Simulation summary

Cs3WSbTe3 (Pnma) by DFT-HSE06 -> computed Eg^dir 1.38 eV, computed SOC-corrected band gap 1.23 eV
β-GaSe (P63/mmc) by HSE06+D3 -> computed Eg^dir 1.73 eV, computed SOC-corrected band gap 1.63 eV, crystal density 5.25 g/cm3, formation energy ΔEcp relative to the most competing phases -85 meV per atom; vs experiment: smallest direct gap = 1.97 eV (powder, diffuse reflectance), band gap = 2.0 eV, density = 5.03 g/cm³ (hexagonal)
B22P3S4 (R-3m) by DFT-HSE06 -> computed Eg^dir 3.99 eV
BiNOF6 (Pa-3) by DFT-HSE06 -> computed Eg^dir 4.97 eV
Na3TaNb2O6 (P-6m2) by DFT-HSE06 -> computed Eg^dir 2.21 eV
Y3Ge6N11 (P4bm) by r²SCANh -> computed Eg^dir 4.08 eV, computed SOC-corrected band gap 3.99 eV, crystal density 5.32 g/cm3, formation energy ΔEcp relative to the most competing phases 36 meV per atom
Ge4TeO11 (P-1) by DFT-HSE06 -> computed Eg^dir 2.98 eV, computed SOC-corrected band gap 2.94 eV
NaLiPdH6 (F-43m) by DFT-HSE06 -> computed Eg^dir 4.71 eV